Computed values

The (111) facet of HgPt₃ [Pm3̄m, cubic] (4.6 Å film) was studied in PBEsol, where its electron work function equals 5.3 eV.
HfN [P63/mmc] was studied in PBE, where its a equals 3.155 Å, its cell parameter along the c axis equals 5.448 Å, its density equals 13.61 g/cm³, its mean NN distance equals 2.275 Å and its minimum interatomic distance equals 2.275 Å. Measurements on HfN (Fm-3m) find a density of 14 g/cm³.
AgCoCuPd [P3m1, trigonal] was studied in MACE-MPA-0 (machine-learned potential), where its G_Hill equals 33.48 GPa, its modulus of elasticity (Hill average) equals 90.71 GPa, its elastic modulus C11 equals 147.6 GPa, its elastic modulus C12 equals 79.78 GPa, its elastic modulus C13 equals 76.36 GPa and its elastic modulus C33 equals 179.7 GPa.
zinc telluride was studied in r2SCAN, where its mean atomic volume equals 29 Å3/atom. Measurements on it find a volume of 28.22 Å³/atom (diffraction).
A neutral gallium-on-arsenic antisite (Ga_As) (site 2 of 6) in Al₂As₆GaIn₃ [P3m1, trigonal] (36-atom cell) was studied in PBE (remark: doubtful: the moment doesn't fit the electron count, so bands are partly filled on this k-mesh), where its theoretical energy gap between occupied and unoccupied states equals 0.000 eV.
Mn3Co3SO5 [P31m] was studied in r2SCAN (remark: not the ground state; doubtful: it includes the strain energy of another functional's geometry), where its enthalpy of formation equals -1.1 eV per atom.
Within PBEsol, SnTe [Immm] (under -2% of biaxial strain in the (110) plane) is found to have a theoretical energy gap between occupied and unoccupied states of 0.000 eV.
As₃PS₁₂Zr₂ [Pm, monoclinic] was studied in PBE, where its directional harmonic mean hole mass ⟨1/mh*⟩⁻¹ equals 0.899 m_0, its G_Hill equals 7.90 GPa, its modulus of elasticity (Hill average) equals 20.17 GPa, its ω_max(Γ) of the simulation cell equals 606.8 cm-1, its E_mix (ref. ZrP₂S₆ and ZrAs₂S₆, both P42/m) equals 0.611 meV per atom and its Poisson's ratio (Hill) equals 0.277.